{"compound": "orthorhombic YbLiSb", "space_group": "Pnma", "method": "r2SCAN+rVV10", "volume [Å³ per atom]": 23.2}
{"compound": "hexagonal Au3Yb7", "space_group": "P63mc", "method": "GGA-PBE", "volume [Å³ per atom]": 29.3, "measured": "volume 30.34 Å³/atom (diffraction)"}
{"compound": "tetragonal GaCu4NaO4", "space_group": "I41/a", "method": "r²SCAN", "volume [Å³ per atom]": 16.8}
{"compound": "cubic Rh3La4Ca3", "space_group": "I-43d", "method": "r²SCAN", "volume [Å³ per atom]": 28.5}
{"compound": "Fe2Ga5Ge", "space_group": "Pnnm", "method": "r²SCAN", "volume [Å³ per atom]": 15.6}
{"compound": "UAu2", "space_group": "P6/mmm", "method": "r²SCAN", "volume [Å³ per atom]": 20.9, "measured": "volume 20.31 Å³/atom (diffraction)"}
{"compound": "TlScAlF7", "space_group": "P-1", "method": "r2SCAN+rVV10", "volume [Å³ per atom]": 14.0}
{"compound": "Cs2PbBi2", "space_group": "Ibam", "method": "r²SCAN", "volume [Å³ per atom]": 52.1}